| compound | space group | case | experiment | functional | remark | result |
|---|---|---|---|---|---|---|
| FeNi2Te3 | R-3c | - | - | DFT (PBEsol) | - | B_0 112 GPa |
| MgYPdGa | F-43m, No. 216 | - | - | DFT (PBEsol) | - | lowest Γ-point phonon frequency excluding acoustic modes (imaginary reported as negative) 84.09 cm-1; mean free path l_e of conduction electrons at room temperature 3.983 nm |
| Fr2MoOI5 | I4mm | -4.5% uniaxial strain along [110], other dimensions held | - | DFT (r2SCAN) | not the ground state; without LO-TO splitting | maximum zone-center phonon frequency (no LO-TO splitting) 979 cm-1 |
| rock-salt SrO | - | +1.6% biaxial strain in (001), no Poisson relaxation | unstrained SrO (Fm-3m): highest zone-centre phonon = 224.2 cm⁻¹ (TO mode) | r²SCAN+D3(BJ)-ATM | without LO-TO splitting | maximum zone-center phonon frequency (no LO-TO splitting) 225 cm-1 |
| WHfMoO6 | P1, No. 1 | - | - | hybrid DFT (HSE06) | not the ground state | ΔE_f -2.04 eV per atom |
| orthorhombic CuTe | - | +3% equibiaxial strain in (001) | - | r²SCAN+D3(BJ) | - | lowest Γ-point phonon frequency excluding acoustic modes (imaginary reported as negative) 75.87 cm-1 |
| ZrMoZn4 | F-43m | - | - | DFT (PBEsol) | - | DOS within ~0.2 eV of E_F 0.441 states/eV per atom; Hill shear modulus 88.37 GPa; Young's modulus (Voigt–Reuss–Hill average) 221.9 GPa; elastic tensor component C11 270.6 GPa; elastic tensor component C12 91.81 GPa; elastic tensor component C44 87.69 GPa |
| Mg2Y2AgAu3 | I4mm | - | - | DFT (r2SCAN) | - | mean atomic volume 20.5 Å³/atom |